## Ca2WSeO8 in P2/c, +2.25% uniaxial strain along [100]
HSE06 hybrid DFT results
calculated lowest direct bandgap: 5.803 eV
energy relative to the unstrained structure: 1.789 meV per atom
stress along the uniaxial loading direction (positive for tension): 2.223 GPa

## Sr2Pt3LiSb4 in P-4m2
HSE06 hybrid DFT results
DOS within ~0.2 eV of EF: 0.308 states/eV per atom

## Ag4NiIn3 in No. 10
PET-OMat-S (machine-learned potential) results
VRH shear modulus G: 15.94 GPa
modulus of elasticity (Hill average): 44.57 GPa
polycrystalline Poisson's ratio ν (Hill average): 0.398
longitudinal acoustic velocity (polycrystalline average): 3.222 km s⁻¹
S-wave velocity of the polycrystalline material: 1.327 km s⁻¹
Debye temperature from elastic constants: 167.2 K

## alpha-Na2UO4
r2SCAN meta-GGA results
unit cell dimension a: 5.686 Å
unit-cell parameter b: 9.691 Å
length of lattice vector c: 3.511 Å
mass density: 5.975 g cm⁻³
⟨dNN⟩: 2.117 Å
distance from uranium to the closest atom in its first coordination shell: 1.918 Å
lab value: a = 9.762, b = 5.729, c = 3.496 Å (295 K, on the paper's own axes); Na2UO4 (orthorhombic, Fmmm): density 5.51 g/cm³